Calculated properties

LaPdAl (space group Pnma) by v2-sregTM → density of states N(E) averaged over approximately E_F ± 0.4 eV 0.498 states/eV per atom
monoclinic Sc2O3 by DFT (PBEsol) → mean atomic volume 10.9 Å³/atom; vs observed: Sc2O3 (Ia-3): volume = 11.80 Å³/atom (diffraction)
SrRuSn3 (space group I4mm), with the lattice vectors of SrNiSn3 by DFT (PBEsol) → density of states N(E) averaged over approximately E_F ± 0.2 eV 0.665 states/eV per atom
Mn3Al5 (space group P4/mmm) by DFT (PBEsol) → magnetization M 0.47 μB/atom
Cd2TaN3 (space group C2/m) by AM05 (remark: doubtful: it includes the strain energy of another functional's geometry) → ΔH_f -0.08 eV/atom
SrCr2NiF8 (space group Cmmm) by hybrid DFT (HSE06) → magnetization M 0.83 μB/atom
Ag2CuInS4 (space group Fmm2) by DFT (r2SCAN) → mean atomic volume 21.9 Å³/atom
GaAl4As5 (space group I-4m2) by hybrid DFT (HSE06) → calculated E_g^dir 2.156 eV, G_H 45.48 GPa, modulus of elasticity (Hill average) 113.6 GPa, ν_H 0.249, empirically predicted hardness H_V 6.867 GPa, longitudinal sound speed in the polycrystalline material 5.825 km s⁻¹
MgLi8 (space group I4/mmm) by PET-OMAD-S (machine-learned potential) (remark: doubtful: it relaxed to a cell whose proportions differ from the given one's by over 8%) → bulk elastic modulus 16 GPa
Th3P4-type Hf3N4, biaxial ε_∥ = +1.5%, (110) plane by rMS-RPBEl → mean atomic volume 10.9 Å³/atom; vs observed: unstrained Hf3N4 (I-43d): volume = 10.75 Å³/atom (diffraction)
Au5Ga3 (space group P4/mmm) by DFT (r2SCAN) → ΔH_f -0.08 eV/atom
Ti2GaN (space group P63/mmc), uniaxial strain ε = +2.25% along [0001] by DFT (LDA) → density of states N(E) averaged over approximately E_F ± 0.2 eV 0.415 states/eV per atom
CdHgZn2Te4 (space group Pm) by hybrid DFT (HSE06) → calculated E_g^dir 1.228 eV, reciprocal of the direction-averaged inverse hole effective mass 0.221 mₑ
Ag5PO4F2 (space group Amm2), uniaxially strained by +3% along [100], zero transverse strain by SevenNet-l3i5+D3(BJ) (machine-learned potential) → E(ε) − E(0) 4.555 meV atom⁻¹, uniaxial stress (tension positive) 3.300 GPa
Y2Mn3CoPb4 (space group P-4m2) by DFT (PBEsol) (remark: not the ground state; doubtful: two programs disagree under PBEsol) → density of states N(E) averaged over approximately E_F ± 0.2 eV 0.884 states/eV per atom, spin polarization near the Fermi level 15.05 %
BaLaMnO4 (space group I4mm) by PET-OMat-S (machine-learned potential) (remark: without LO-TO splitting) → maximum zone-center phonon frequency (no LO-TO splitting) 582 cm^-1
Ta7Ru (space group Im-3m) by hybrid DFT (HSE06) (remark: without LO-TO splitting) → maximum zone-center phonon frequency (no LO-TO splitting) 181 cm^-1
MgCu2SiSe4 (space group Pmn21), +0.5% uniaxial strain along [010] by DFT (PBEsol) → average electron effective mass 0.12 mₑ
Co2AsO6 (space group P-31m) by PET-OMat-S (machine-learned potential) → bulk elastic modulus 207 GPa
MgCuInTe3 (space group Cm) by hybrid DFT (HSE06) → length of lattice vector a 14.84 Å, b-axis lattice constant 4.479 Å, length of lattice vector c 6.321 Å, crystal density 5.113 g/cc, mean nearest-neighbor separation 2.673 Å, lattice parameter β (conventional cell) 115.2 °
Pt5PdCo6 (space group Immm), biaxial ε_∥ = +0.8%, (001) plane by EAM (force field) → mean atomic volume 13.0 Å³/atom
Cu2ZnSnS4 (space group P-42m) by PET-OMAD-S (machine-learned potential) → mean atomic volume 19.4 Å³/atom; vs observed: Cu2ZnSnS4 (I-4): volume = 20.02 Å³/atom (293 K, diffraction)
In4NAs3 (space group Pmm2) by PET-OMAD-S (machine-learned potential) → ΔH_f -0.05 eV/atom
A15 Ta3Au (space group Pm-3n) by DFT (r2SCAN) → density of states N(E) averaged over approximately E_F ± 0.2 eV 1.365 states/eV per atom, G_H 79.29 GPa, modulus of elasticity (Hill average) 212.0 GPa, elastic constant C11 419.5 GPa, elastic constant C12 115.0 GPa, elastic constant C44 49.61 GPa
MgAg2GeSe4 (space group Fmm2) by DFT (r2SCAN) → mean atomic volume 25.8 Å³/atom
Hf3Sn2Se7Te3 (space group P3m1) by rev-vdW-DF2 → ΔH_f -0.80 eV/atom
TaNb6VC4 (space group P3m1) by hybrid DFT (HSE06) → calculated electronic band gap 0.00 eV
wurtzite-stannite Cu2CdGeS4 by CAM-B3LYP → calculated E_g^dir 4.574 eV; vs observed: band gap = 2.0 eV (wurtz-stannite, 300 K, average or recommended value)
K6OSe2 (space group P-3m1), +3% shear strain between [1-100] and [0001] by DFT (PBEsol) → absorption edge at α = 10 μm⁻¹ 2.955 eV, power reflection coefficient at 589 nm 14.70 %, n(589 nm) 2.236, k at 589 nm 0.114, n(193 nm) 1.147, k at 193 nm 1.284
C12H11Cl3CoN6 (space group P-1) by r2SCAN+D3(BJ) → wavenumber of the lowest-lying optical phonon at the Brillouin zone centre (negative if imaginary) 21.70 cm^-1
Hf2Fe2In (space group P4/mbm) by TM → magnetization M 0.57 μB/atom
VFe2Al (space group Fm-3m), +1% biaxial strain in the (001) plane, other dimensions held by AM05 → density of states N(E) averaged over approximately E_F ± 0.2 eV 0.121 states/eV per atom